Simulation summary

According to DD-r²SCANH with spin-orbit coupling, ordered MoBTe0.5Se2.5 [P3m1, No. 156] has a calculated band gap of 0.84 eV.
According to GW (G0W0 from r²SCAN), Li3Lu(BO3)2 [P-3, No. 147] has a calculated band gap of 7.81 eV.
According to HSE06, LuWN3 [Pna21] has a calculated band gap of 2.22 eV.
At the HSE06 level, orthorhombic As2O5 shows a calculated band gap of 3.94 eV.
At the HSE06 level, PdSiSe [P2_13, No. 198] shows a calculated band gap of 0.55 eV.
At the r2SCAN level, TiCo2Zn [Fm-3m, No. 225] shows a calculated band gap of 0.00 eV.
According to r2SCAN, Ti2Be2InC2 [R-3m] has a calculated band gap of 0.00 eV.
At the HSE06 level, BaHf(BO3)2 [R-3, No. 148] shows a calculated band gap of 6.61 eV.
At the r²SCAN+rVV10 level, Li2CoScO4 [R-3m, No. 166] shows a calculated band gap of 1.83 eV.
According to r²SCAN+rVV10, Ca2CuZn2P3 [P6_3/mmc, No. 194] has a calculated band gap of 0.41 eV.
At the r²SCAN+rVV10 level, AuCrSe2 [R-3m, No. 166] shows a calculated band gap of 0.64 eV.
According to r2SCAN, YbNi2Ge2 [I4/mmm, No. 139] has a calculated band gap of 0.00 eV. When it is measured, the band gap is 0 eV (a metal, no gap).
At the HSE06 level, Cs5AuBi2 [R-3m, No. 166] shows a calculated band gap of 1.06 eV.
According to HSE06+D3, 12R-PbI2 has a calculated band gap of 2.82 eV. Experiment gives PbI2 (hexagonal, P-3m1) a band gap of 2.32 eV (298 K).
According to HSE06, cubic perovskite CsCaBr3 has a calculated band gap of 5.72 eV.
At the r²SCAN+rVV10 level, Y3Pb2Ge3 [Cmcm, No. 63] shows a calculated band gap of 0.00 eV.
According to r2SCAN, YSb3 [Pm-3m] has a calculated band gap of 0.00 eV.
According to HSE06, LiTbMo2O8 [C2, No. 5] (remark: 4f levels left out) has a calculated band gap of 4.63 eV.
At the HSE06 level, Mg2GaSbO6 [R3, No. 146] shows a calculated band gap of 4.55 eV.
At the HSE06 level, Tl3BO3 [P63/m] shows a calculated band gap of 2.07 eV.
According to r2SCAN, BaTaVO6 [Pc] has a calculated band gap of 2.62 eV.
According to HSE06, V2Te4O13 [P2_1/c, No. 14] has a calculated band gap of 3.69 eV.
At the HSE06 level, MgTeO4 [P2_1/c, No. 14] shows a calculated band gap of 3.30 eV.
According to PBE+D3, ZrIBr [P21/m] has a calculated band gap of 0.17 eV.